Calculated properties

| compound | symmetry | system | method | remark | computed band-gap energy [eV] | measured |
|---|---|---|---|---|---|---|
| RuCoCu2 | P3m1 | (11-20) surface, 3.9 Å film | PBEsol | - | 0.00 | - |
| β-MoSi2 | P6222 | - | PBE | doubtful: the gap is so narrow that the bands may be crossed or inverted | 0.05 | - |
| Sc3InN4 | #221 | - | PBEsol | - | 0.42 | - |
| α-PbO2-type SnO2 | Pbcn | - | PBE+D3 | - | 1.12 | SnO2 (Pbcn): band gap = 3.74 eV (film, optical transmission) |
| SrHfSbBi | R3m | (11-20) surface, 6.4 Å film | PBEsol | - | 0.00 | - |
| rock-salt barium selenide(110) surface | #225 | 9.3 Å film | HSE06@PBE | - | 2.81 | bulk BaSe (Fm-3m): band gap = 3.7 eV |
| Sn3ZnO4 | #25 | 2D slab, 2 layers | r2SCAN+D3(BJ) | - | 1.34 | - |
| inverse spinel cadmium stannate | #74 | - | HSE06@PBE | - | 1.78 | - |
| GaAlN2(11-20) surface | #156 | 6.3 Å film | PBE | - | 2.14 | - |
| orthorhombic palladium monogermanide(100) surface | - | 8.6 Å film | PBE | - | 0.00 | - |
| GaAl3O6(11-20) surface | #148 | 7.3 Å film | PBEsol | - | 3.22 | GaAl3O6 (alloy, R-3c): band gap = 7.88 eV (film, XPS energy-loss onset) |
| In5As3Sb2(100) surface | #119 | 4.4 Å film | PBE+D4 | - | 0.96 | InAs0.6Sb0.4 (random alloy without CuPt ordering, F-43m): band gap = 0.12 eV (film, 13 K, photoluminescence) |
| As2Sb2SeTeS4 | - | 2D slab | PBEsol | - | 0.55 | - |
| CdHgS2 | - | film with its surfaces parallel to the (11-20) planes, about 8 Å thick ({110} on the underlying cubic axes), with Te for the outermost S | RPBE+D3 | - | 0.81 | - |
| Zn3SeTe2 | P3m1 | (11-20) surface, 8.4 Å film | HSE06@PBE | - | 2.61 | - |
| CaZnO2(11-20) surface | #166 | 6.4 Å film | r2SCAN | - | 1.98 | - |
| InGaAlAs3 | P63mc | (10-10) surface, 10.6 Å film | HSE06@PBE | - | 1.46 | - |
| SnGeSb4Te8 | #8 | - | HSE06@PBE | doubtful: the step to a band edge, which was taken from another method's bands, may not hold here | 0.18 | - |
| Rb4MoSe3S | #160 | - | HSE06@PBE | doubtful: the k-points may have missed a band edge, or a crossing of bands | 1.40 | - |
| face-centered cubic platinum(110) surface | - | 12.5 Å film | r2SCAN | - | 0.00 | bulk Pt (Fm-3m): band gap = 0 eV (a metal, no gap) |
| MgCd2SeTe2(11-20) surface | #156 | 4.5 Å film | LDA | - | 2.18 | - |
| SnSi5 | I-4m2 | - | LAK | - | 0.78 | - |
| Mg3SSe2 | I-4m2 | - | PBEsol | - | 2.66 | - |
| 1T-hafnium disulfide | - | 2D slab, 3 layers | PBE0@PBE | - | 2.66 | bulk HfS2 (P-3m1): band gap = 2.0 eV (indirect) |
| dicalcium cuprate (Ca2CuO3) | - | film with its surfaces parallel to the (001) planes, about 12 Å thick | r2SCAN | - | 0.00 | - |
| vacancy-ordered double perovskite cesium hexachlorostannate | - | - | GLLB-SC | - | 5.03 | optical gap = 4.89 eV (powder, diffuse reflectance) |
| PtTe | #166 | 2D slab, 1 layer | LDA | - | 0.00 | bulk PtTe (R-3m): band gap = 0 eV (a metal, no gap) |
| Al2PSb(11-20) surface | #156 | 6.1 Å film | PBE | - | 0.49 | - |
| hexagonal Ni3Sn(0001) surface | - | 10.6 Å film | PBEsol | - | 0.00 | bulk Ni3Sn (P63/mmc): band gap = 0 eV (metallic, no gap) |
| rutile germanium dioxide(100) surface | - | 6.6 Å film | LDA | - | 2.40 | bulk GeO2 (rutile, P42/mnm): band gap = 4.68 eV |
| GeSi5N8 | #6 | - | r2SCAN | - | 4.50 | - |
| ZrWC(11-20) surface | #156 | 4.7 Å film | PBEsol | - | 0.00 | - |